DFT-PBEsol run on NbTi₃Si₃Ge in Pm, No. 6 (remark: without LO-TO splitting) finished: highest zone-center phonon frequency = 398 cm-1
EAM (force field) run on intermetallic Fe₁₄CoNi in Cmmm, No. 65 (remark: without LO-TO splitting) finished: highest zone-center phonon frequency = 319 cm-1
rigid-ion Morse (force field) run on ZrGeSi₂O₈ in I-4, No. 82 (remark: without LO-TO splitting) finished: highest zone-center phonon frequency = 1003 cm-1
rigid-ion Morse (force field) run on barium strontium titanium oxide (Ba₂SrTi₃O₉) in P-3m1, No. 164 (remark: without LO-TO splitting) finished: highest zone-center phonon frequency = 760 cm-1
r2SCAN+D3(BJ) run on CeOS in F-43m, No. 216 (remark: without LO-TO splitting) finished: highest zone-center phonon frequency = 328 cm-1
GFN1-xTB (tight binding) run on anatase (titanium(IV) oxide), +1% (001) biaxial strain (remark: without LO-TO splitting) finished: highest zone-center phonon frequency = 515 cm-1; vs experiment: unstrained TiO2 (anatase, I41/amd): highest zone-centre phonon = 639 cm⁻¹ (powder, Raman)
PET-OMat-S (machine-learned potential) run on BeCo3O4 in I-42m (remark: not the ground state; without LO-TO splitting) finished: highest zone-center phonon frequency = 646 cm-1
DFT-PBEsol run on tungsten(IV) sulfide (WS₂), nanosheet, biaxial in-plane strain ε = +3% (remark: without LO-TO splitting) finished: highest zone-center phonon frequency = 423 cm-1
r2SCAN+rVV10 run on epsilon-molybdic anhydride, +1.6% strain along [010], no Poisson relaxation (remark: without LO-TO splitting) finished: highest zone-center phonon frequency = 1046 cm-1; vs experiment: unstrained MoO3 (α, orthorhombic, Pnma): highest zone-centre phonon = 995 cm⁻¹ (powder, Raman-active modes only, Raman scattering)
DFT-PBE run on 2H delafossite copper(I) gallium oxide (remark: without LO-TO splitting) finished: highest zone-center phonon frequency = 717 cm-1; vs experiment: CuGaO2 (rhombohedral delafossite, R-3m): highest zone-centre phonon = 729 cm⁻¹ (Raman spectroscopy)
PET-OMat-S (machine-learned potential) run on silver gold chloride (AgAuCl₂) in R-3m, No. 166 (remark: doubtful: it relaxed to a cell whose proportions differ from the given one's by over 8%; without LO-TO splitting) finished: highest zone-center phonon frequency = 179 cm-1
DFT-PBEsol run on wurtzite indium monophosphide (remark: without LO-TO splitting) finished: highest zone-center phonon frequency = 326 cm-1; vs experiment: InP (zinc blende (B3), F-43m): highest zone-centre phonon = 306.9 cm⁻¹ (confocal micro-Raman)
DFT (LDA) run on perovskite caesium calcium chloride, -1.5% (110) biaxial strain (remark: without LO-TO splitting) finished: highest zone-center phonon frequency = 336 cm-1
PET-OMat-S (machine-learned potential) run on Si₅C₃ in P-43m, No. 215 (remark: without LO-TO splitting) finished: highest zone-center phonon frequency = 682 cm-1
DFT-PBEsol run on Ga2O3 in P3121 (remark: without LO-TO splitting) finished: highest zone-center phonon frequency = 799 cm-1; vs experiment: Ga2O3 (β, C2/m): highest zone-centre phonon = 766.7 cm⁻¹ (298 K, Ag(10), highest Raman-active mode)
MACE-MPA-0 (machine-learned potential) run on strontium zirconium titanium oxide (Sr₂ZrTiO₆) in Fm-3m, No. 225, lattice parameters set to Ba₂ZrTiO₆ values (remark: without LO-TO splitting) finished: highest zone-center phonon frequency = 744 cm-1
DFT-PBEsol run on silicon(IV) oxide (SiO₂) in I4₁/amd, No. 141, biaxially strained by +4.5% in the (100) plane, cell otherwise fixed (remark: without LO-TO splitting) finished: highest zone-center phonon frequency = 892 cm-1; vs experiment: unstrained SiO2 (P42/mnm): highest zone-centre phonon = 966.2 cm⁻¹ (Raman)
DFT (LDA) run on LiAlSe2 in R-3m (remark: without LO-TO splitting) finished: highest zone-center phonon frequency = 414 cm-1
PET-MAD-S 1.6 (machine-learned potential) run on TaZn2 in Fd-3m, on the lattice of MgZn2 (remark: without LO-TO splitting) finished: highest zone-center phonon frequency = 284 cm-1
DFT-PBEsol run on intermetallic Al₃In in I4/mmm, No. 139 (remark: without LO-TO splitting) finished: highest zone-center phonon frequency = 254 cm-1
MACE-MPA-0 (machine-learned potential) run on tantalum tungsten carbide (Ta₃WC₄) in Pm-3m, No. 221 (remark: without LO-TO splitting) finished: highest zone-center phonon frequency = 506 cm-1
SevenNet-0 (machine-learned potential) run on HfTaSnO6 in Imm2 (remark: without LO-TO splitting) finished: highest zone-center phonon frequency = 592 cm-1
DFT (LDA) run on zinc-blende aluminum monophosphide in F-43m, No. 216 (remark: without LO-TO splitting) finished: highest zone-center phonon frequency = 439 cm-1; vs experiment: zone-centre TO phonon = 13.2 THz, or 440.3 cm⁻¹
DFT-PBEsol run on Ti2CN in P4/mmm (remark: without LO-TO splitting) finished: highest zone-center phonon frequency = 614 cm-1
DFT-PBE run on Cd₂HgS₂Se in P3m1, No. 156 (remark: without LO-TO splitting) finished: highest zone-center phonon frequency = 267 cm-1
MACE-MPA-0 (machine-learned potential) run on lithium strontium indium phosphide (LiSrIn₃P₄) in P-43m, No. 215 (remark: without LO-TO splitting) finished: highest zone-center phonon frequency = 321 cm-1
Tersoff (force field) run on SiGe in I-4m2, No. 119, -1.6% (001) biaxial strain (remark: without LO-TO splitting) finished: highest zone-center phonon frequency = 520 cm-1; vs experiment: Si0.5Ge0.5 (diamond-type random alloy, Fd-3m): highest zone-centre phonon = 490 cm⁻¹ (film, 300 K, Raman scattering)
DFT-PBEsol run on α-trisilicon tetranitride, -3.6% (0001) biaxial strain (remark: without LO-TO splitting) finished: highest zone-center phonon frequency = 1080 cm-1; vs experiment: unstrained Si3N4 (P31c): highest zone-centre phonon = 1034 cm⁻¹ (powder, Raman spectroscopy at room temperature)
Tersoff (force field) run on GeSi3 in C2, -3% biaxial strain in the (001) plane (remark: without LO-TO splitting) finished: highest zone-center phonon frequency = 593 cm-1; vs experiment: Si0.75Ge0.25 (diamond-type random alloy, Fd-3m): highest zone-centre phonon = 502 cm⁻¹ (film, 300 K, Raman scattering)
PBE+D3(BJ) run on Bi2Te2S in R-3m, +3.6% biaxial strain in the (0001) plane (remark: without LO-TO splitting) finished: highest zone-center phonon frequency = 180 cm-1
DFT-PBE run on intermetallic TiMo in Cmmm, No. 65, uniaxial [010] strain of -2.4% (remark: without LO-TO splitting) finished: highest zone-center phonon frequency = 231 cm-1
DFT-PBE run on B2 AuZn (remark: without LO-TO splitting) finished: highest zone-center phonon frequency = 131 cm-1